Simulation summary

Calculations on monoclinic YH2Br [#11] with derived from G0W0 with the Bethe-Salpeter equation (from r2SCAN) yield a theoretical mismatch between the optical gap and 4.4 eV of 0.36 eV.
Calculations on AgF3 [P6122] with r²SCAN yield a formation energy of -1.16 eV/atom.
Calculations on trigonal GaGdTeO6 [#163] with GGA-PBE yield a density of 6.42 g/cm³, an energy above competing phases of -32 meV/atom and a cohesive energy of 5.03 eV/atom.
Calculations on tetragonal USbN [#129] with r2SCAN+rVV10 yield a density of 9.81 g/cm³, an energy above competing phases of 65 meV/atom, a cohesive energy of 5.71 eV/atom and a states at Fermi level of 0.20 per eV per atom.
Calculations on orthorhombic GeNCl [#59] with r2SCAN+D4 yield a density of 4.23 g/cm³ and an energy above competing phases of 264 meV/atom.
Calculations on CsAuCl3 [C2/m] with HSE yield a theoretical least direct gap of 2.19 eV.
With r2SCANh, we obtain for triclinic Sn2Mg3P4Te [#1] a theoretical least direct gap of 2.20 eV, a density of 3.54 g/cm³ and an energy above competing phases of 49 meV/atom.
Calculations on beta-CrRbCl3 with r2SCAN+U yield a largest atomic moment of 3.44 μB, a magnetisation of 0.00 T and a lead of parallel spins over the best other order of -33 meV per magnetic atom.
With r2SCAN+rVV10, we obtain for orthorhombic beryllium diboride [#63] a density of 2.21 g/cm³, a cohesive energy of 5.60 eV/atom and a states at Fermi level of 0.077 per eV per atom. Measurements on BeB2 (phase not stated) find a density of 2.42 g/cm³ (pycnometry).
Calculations on orthorhombic NiLuGe [#62] with r²SCAN yield a density of 10.22 g/cm³, an energy above competing phases of -55 meV/atom, a cohesive energy of 5.12 eV/atom and a states at Fermi level of 0.45 per eV per atom.
With HSE, we obtain for cubic ZnYbCs2F6 [#225] a theoretical band gap of 2.20 eV.
With r2SCAN+rVV10, we obtain for triclinic AgBaF6 [#2] a net magnetic moment of 0.00 μB/atom.
With r²SCAN, we obtain for TiMn2Ge2 [I4/mmm] a largest atomic moment of 2.72 μB, a magnetisation of 0.76 T, a size of the spin polarisation at Fermi level of 13 % and a lead of parallel spins over the best other order of 43.6 meV per magnetic atom.
With r2SCAN+U, we obtain for triclinic HfCoF6 [#2] a theoretical least direct gap of 4.07 eV.
With r²SCAN, we obtain for AgAsSe2 [P21/c] a volume of 27.9 Å³/atom. Experiment gives AgAsSe2 (R-3m) a volume of 22.54 Å³/atom (diffraction).
Calculations on monoclinic ScBe2F7 [#5] with r²SCAN yield a volume of 12.4 Å³/atom.
Calculations on rhombohedral double perovskite BiBa2SbO6 with r²SCAN yield a density of 7.41 g/cm³, an energy above competing phases of -42 meV/atom and a cohesive energy of 4.83 eV/atom.
With GGA-PBE, we obtain for antifluorite silver telluride [#225] a density of 7.46 g/cm³, an energy above competing phases of 34 meV/atom, a cohesive energy of 2.51 eV/atom and a states at Fermi level of 0.02 per eV per atom. Experiment gives Ag2Te (Fm-3m) a density of 7.98 g/cm³ (isometric high-temperature form, face-centered, above 149.5 C, X-ray cell). Experiment gives Ag2Te (P21/c) a cohesive energy of 2.82 eV per atom (heats of formation).
Calculations on rhombohedral Mn2Ba8As2O7 [#166] with r²SCAN yield a formation energy of -2.24 eV/atom.
With r²SCAN, we obtain for Fe3CoP2 [P21/m] a net magnetic moment of 0.87 μB/atom.
With r²SCAN, we obtain for hexagonal Cs3Sb7 [#173] a theoretical band gap of 1.45 eV.
With GGA-PBE, we obtain for orthorhombic MoCoTeO6 [#18] a volume of 14.0 Å³/atom. In the lab, it shows a volume of 12.94 Å³/atom (150 K, diffraction).
With GGA-PBE, we obtain for cubic Ru7U4As6 [#229] a volume of 17.1 Å³/atom. As measured, Ru7U4As6 (Im-3m) has a volume of 16.85 Å³/atom (diffraction).
With r2SCAN+U, we obtain for rhombohedral VLiCl3 [#161] a net magnetic moment of 0.60 μB/atom.